Simulation summary

Crystal; Space group; Case; Method; Remark; Result; measured
Al3P2Sb; No. 8; in the Ga3P2Sb lattice; PBEsol; without LO-TO splitting; maximum zone-center phonon frequency (no LO-TO splitting) 435 cm⁻¹; -
Al3RhRu2; No. 65; -; HSE06; -; calculated band gap 0.00 eV; -
MgS2SeZn2; No. 119; -; LDA; -; enthalpy of formation -1.04 eV/atom; -
CoPt3; No. 221; biaxial ε∥ = -3%, (001) plane; HSE06; -; calculated band gap 0.00 eV; -
Sc2Te3; No. 164; -; HSE06+D3(BJ); -; calculated band gap 1.07 eV; -
Zr3RuAl3Sn2; P-62m; -; HISS; -; D(E) averaged from about 0.2 eV below to about 0.2 eV above EF 0.386 states/eV per atom; -
AsZr2; No. 139; +2% strain along [001], no Poisson relaxation; mTASK; -; D(E) averaged from about 0.2 eV below to about 0.2 eV above EF 0.496 states/eV per atom; -
AlN2Sc; No. 166; -2.4% axial strain in the [11-20] direction; HSE06; -; calculated Eg^dir 3.811 eV; -
Cs2PuCl6; P-3m1; +0.8% biaxial strain in the (11-20) plane; PBEsol; -; average volume per atom 31.9 Å^3/atom; unstrained Cs2PuCl6 (P-3m1): volume = 32.26 Å³/atom (diffraction)
Ba4BiZn5; No. 12; -; PET-MAD-S 1.6 (machine-learned potential); -; average volume per atom 31.1 Å^3/atom; -
As6BaSr8; No. 148; -; PBEsol; doubtful; static εr 18.3; -
TeAsCl; P3m1; -; rVV10; -; electron effective mass 0.20 m₀; -
HNaSn; No. 11; -; PBEsol+SOC; -; average volume per atom 20.9 Å^3/atom; -
wurtzite MgSe; No. 186; biaxial ε∥ = +1.2%, (11-20) plane; DD-r2SCANH; -; calculated Eg^dir 4.423 eV; unstrained MgSe (zinc blende, F-43m): band gap = 4.05 eV (300 K)
MoPtS6Sn; No. 8; -; LDA; -; D(E) averaged from about 0.2 eV below to about 0.2 eV above EF 0.392 states/eV per atom; -
MoO5Sr2; No. 5; at a pressure of 6 GPa; r²SCAN; -; lowest zone-centre optic mode frequency (negative when imaginary) 128.2 cm⁻¹; -
Ge5Sn3; No. 115; -; GFN1-xTB (tight binding); without LO-TO splitting; maximum zone-center phonon frequency (no LO-TO splitting) 233 cm⁻¹; -
BaCaSnBi; Pmmm; -; r2SCAN+SOC; doubtful: it includes the strain energy of another functional's geometry; enthalpy of mixing ΔH_mix from the P4/mmm end members Ca2SnBi and Ba2SnBi 60.03 meV atom⁻¹; -
Br4CsGeRb; No. 107; biaxial ε∥ = +1%, (110) plane; r²SCAN; -; "total energy per atom referenced to zero strain 0.698 meV atom⁻¹; avg. in-plane stress (+ = tension) 0.291 GPa"; -
CNb2; No. 164; -; PBEsol; -; "D(E) averaged from about 0.4 eV below to about 0.4 eV above EF 0.510 states/eV per atom; highest Γ-point phonon frequency of the simulation cell 648.7 cm⁻¹"; -
C3GeSn4; No. 121; -; HSE06; doubtful: it includes the strain energy of another functional's geometry; enthalpy of formation 0.77 eV/atom; -
K3O4V; No. 121; biaxial ε∥ = +1%, (001) plane; PET-OMat-S (machine-learned potential); -; "total energy per atom referenced to zero strain 0.443 meV atom⁻¹; avg. in-plane stress (+ = tension) 0.333 GPa"; -
Cl4KRbRuS2; No. 119; -; PBEsol; -; average volume per atom 24.4 Å^3/atom; -
AlGaO8P2; No. 5; -; r2SCAN+D3(BJ)-ATM; -; "highest Γ-point phonon frequency of the simulation cell 1202 cm⁻¹; enthalpy of mixing ΔH_mix from the C2221 end members GaPO4 and AlPO4 0.056 meV atom⁻¹"; -
CdHgS3Zn; No. 44; -; r²SCAN; -; "mass density 5.590 g/cm3; mean nearest-neighbour distance 2.450 Å; cell parameter a 4.021 Å; cell parameter along the b axis 4.027 Å; c lattice constant 17.41 Å; S-site bond length averaged over the 4 nearest neighbours 2.484 Å"; -
BiIn2S6Sb; No. 6; -; r²SCAN; -; average volume per atom 25.5 Å^3/atom; -
Li3BrICl; Cc; +1.5% biaxial strain in the (100) plane; r²SCAN; -; average volume per atom 26.3 Å^3/atom; -
RbAlAsH; P3m1; -; DD-r2SCANH; -; calculated Eg^dir 3.396 eV; -
MgO3V; No. 63; biaxial ε∥ = +0.8%, (100) plane; LDA; -; net spin moment 0.20 μB per atom; -
Sr2Pd3; Immm; -; MACE-MPA-0 (machine-learned potential); -; K0 54 GPa; -
4Hb-TaS2; P63/mmc; +1% biaxial strain in the (0001) plane, other dimensions held; HSE06+D3(BJ); -; lowest zone-centre optic mode frequency (negative when imaginary) 25.28 cm⁻¹; -
Al4P2AsSb; Amm2; -; PBEsol; -; K0 73 GPa; -